Within PBEsol, In$_3$P$_2$As [P3m1, No. 156] (biaxially strained by -0.5% in the (0001) plane) is found to have a computed minimum vertical band gap of 0.153 eV.
InAlPAs [Pmm2] (+1% uniaxial strain along [001]) was studied in HSE06@PBE, where its computed minimum vertical band gap equals 1.776 eV.
Within PBE, CdZnTe$_2$ [P3m1, No. 156] is found to have a computed minimum vertical band gap of 0.662 eV.
Within PBEsol, LiInSe2 [P-4m2] is found to have a computed minimum vertical band gap of 1.189 eV. Experiment gives LiInSe2 (Pna21) a band gap of 2.83 eV (300 K, UV-vis-NIR transmission).